DFT results

compound; symmetry; system; theory; result; experiment
TlGe3SbTe5; R3m; -; HSE06; calculated minimum direct band gap 0.74 eV; -
wurtzite LiBr; P6_3mc; -; r2SCANh; calculated band gap 6.26 eV; LiBr (NaCl structure, Fm-3m): band gap = 7.95 eV
InCrO3; Pnma; -; r2SCAN+U; "shear modulus 99 GPa; elastic modulus 257 GPa"; -
2H-MoSe2; P6_3/mmc; -; a learned potential, harmonic, on a structure that the potential relaxed and DFT didn't; "lowest zone-center optical phonon frequency (MLIP, imaginary shown as negative) 23 1/cm; ML-potential frequency of the top Gamma-point phonon excluding the LO shift 360 1/cm; lowest vibrational wavenumber among modes that double the unit cell (machine-learned force field, negative when imaginary) 16 1/cm; wavenumber of the largest imaginary mode from a machine-learned force field (written as negative, 0 if absent) 0 1/cm; phonon ω_max (MLIP) 360 1/cm; MLIP-predicted mean phonon wavenumber 207 1/cm"; MoSe2 (monolayer, P63/mmc): highest zone-centre phonon = 355.1 cm⁻¹ (monolayer, 4 K, near-resonant Raman)
Ca5Zn3; I4/mcm; -; r2SCAN; average volume per atom 29.4 Å^3/atom; -
LiGdCl4; I4_1/a; -; r2SCAN+rVV10; "ρ 3.75 g/cc; energy relative to competing phases 10 meV/atom; E_coh 4.35 eV/atom"; -
TaB; Cmcm; -; r2SCAN; average volume per atom 11.2 Å^3/atom; volume = 11.21 Å³/atom (diffraction)
MgZr3Fe8; R3m; -; r2SCAN; net spin moment 1.20 μ_B/atom; -
Bi2TiO5; Cmc2_1; -; r2SCAN; net spin moment 0.00 μ_B/atom; -
Sr6Y2Ga4O15; P2/c; -; HSE06; calculated band gap 5.28 eV; -
Co2GeP; P21/c; (011) surface, no spin; r2SCAN; surface energy per unit area 1.81 J m-2; -
CdZrF6; Fm-3m; (100) face; r2SCAN; ionization energy 9.96 eV; -